tetragonal Rb5RhTeO2 [P4/mmm, #123] / LDA / mean atomic volume: 31.0 Å3/atom
monoclinic CI4 [C2/c, #15] / rVV10 / mean atomic volume: 37.2 Å3/atom
hanawaltite (Hg7O3Cl2), (001) biaxial strain, ε = +2% / PBEsol / mean atomic volume: 22.2 Å3/atom; vs lab value: unstrained Hg7O3Cl2 (Pbcm): volume 22.02 Å³/atom (diffraction)
Ta2MoO6 [P-31m] / MACE-MPA-0 (machine-learned potential) / mean atomic volume: 12.3 Å3/atom
trigonal Au2Se [P-3m1, #164] / PBEsol / mean atomic volume: 19.5 Å3/atom
orthorhombic Ag2S [Cmcm, #63] / PET-OMAD-S (machine-learned potential) / mean atomic volume: 18.9 Å3/atom; vs lab value: Ag2S (P21/c): volume 18.95 Å³/atom (diffraction)
orthorhombic CaPtO3 [Cmcm, #63] / PET-OMAD-S (machine-learned potential) / mean atomic volume: 11.3 Å3/atom; vs lab value: volume 11.40 Å³/atom (diffraction)
Sn4Hg2S3Te3 [Pm], at 1 GPa / r2SCAN / mean atomic volume: 29.1 Å3/atom
monoclinic Ta3Zr2Fe2 [C2/m, #12], (001) biaxial strain, ε = -2.4% / HSE06 / mean atomic volume: 17.0 Å3/atom
orthorhombic CaCuO2 [Cmmm, #65] / HSE06 / mean atomic volume: 11.8 Å3/atom
Lu4CO3 [Cmmm], -4.5% biaxial strain in the (001) plane / PBEsol / mean atomic volume: 12.3 Å3/atom
tetragonal Cr2B, (001) biaxial strain, ε = +1% / r2SCAN+rVV10 / mean atomic volume: 9.3 Å3/atom; vs lab value: unstrained Cr2B (I4/mcm): volume 9.67 Å³/atom (diffraction)
tetragonal NpOSe [P4/nmm, #129], +2.4% [100] uniaxial strain / PBEsol / mean atomic volume: 16.8 Å3/atom; vs lab value: unstrained NpOSe (P4/nmm): volume 17.31 Å³/atom (100 K, diffraction)
orthorhombic Ti2NbCoSi4 [Pmmm, #47] / vdW-DF2 (remark: doubtful: it relaxed to a cell whose proportions differ from the given one's by over 8%) / mean atomic volume: 15.2 Å3/atom
hexagonal CaGd2Zn6 [P6/mmm, #191] / PBEsol / mean atomic volume: 20.0 Å3/atom
C6H10N4O [P-1], at 1 GPa / rVV10 (remark: doubtful: the cell isn't fully relaxed) / mean atomic volume: 8.7 Å3/atom; vs lab value: C6H10N4O (P-1) at ambient pressure: volume 10.34 Å³/atom (123 K, diffraction)
monoclinic Nb2TaMo6 [C2/m, #12], -4.5% [100] uniaxial strain / r2SCAN / mean atomic volume: 16.1 Å3/atom
In3AlSb4 [C2/m], C2/m order with 46% unlike pairs / PBEsol / mean atomic volume: 26.4 Å3/atom
Si6CSn4Ge [P1] / r2SCAN / mean atomic volume: 22.5 Å3/atom
cubic NbPt3 [Pm-3m, #221] / optB88-vdW / mean atomic volume: 16.1 Å3/atom; vs lab value: NbPt3 (P21/m): volume 15.35 Å³/atom (diffraction)
triclinic ordered PtSe0.125S0.875 [P1, #1] / CHGNet 0.3.0 (machine-learned potential) / mean atomic volume: 17.9 Å3/atom
Cu4NiSi2S7 [C2], at 1.5 GPa / r2SCAN / mean atomic volume: 17.0 Å3/atom; vs lab value: Cu4NiSi2S7 (C2) at ambient pressure: volume 17.69 Å³/atom (diffraction)
cubic FeCo2Ga [Fm-3m, #225], (001) biaxial strain, ε = -0.8% / mBEEF / mean atomic volume: 11.2 Å3/atom; vs lab value: unstrained FeCo2Ga (Fm-3m): volume 11.80 Å³/atom (diffraction)
tetragonal TiPd2 [I4/mmm, #139], P = 15 GPa / PBEsol / mean atomic volume: 14.0 Å3/atom
rhombohedral Re3ZrS4Te4 [R3m, #160] / r2SCAN / mean atomic volume: 23.4 Å3/atom
C10H24P2O4 [C2/m], +1% uniaxial strain along [001] / rVV10 / mean atomic volume: 9.3 Å3/atom
La4Pt2Pd2As3P [C2], +2% biaxial strain in the (001) plane / r2SCAN / mean atomic volume: 22.7 Å3/atom
hexagonal Ti2Sn [P63/mmc, #194], (10-10) biaxial strain, ε = +1.2% / HSE06 / mean atomic volume: 18.2 Å3/atom; vs lab value: unstrained Ti2Sn (P63/mmc): volume 17.81 Å³/atom (diffraction)
trigonal W3Se2Te4 [P3m1, #156] / r2SCAN+rVV10 / mean atomic volume: 24.8 Å3/atom
monoclinic W2SnS5Te [Cm, #8] / r2SCAN+D3(BJ) / mean atomic volume: 21.6 Å3/atom
tetragonal LuCoNiAs2 [P4/nmm, #129] / PBEsol / mean atomic volume: 15.0 Å3/atom
cubic TaAu3 [Pm-3m, #221] / r2SCAN / mean atomic volume: 17.7 Å3/atom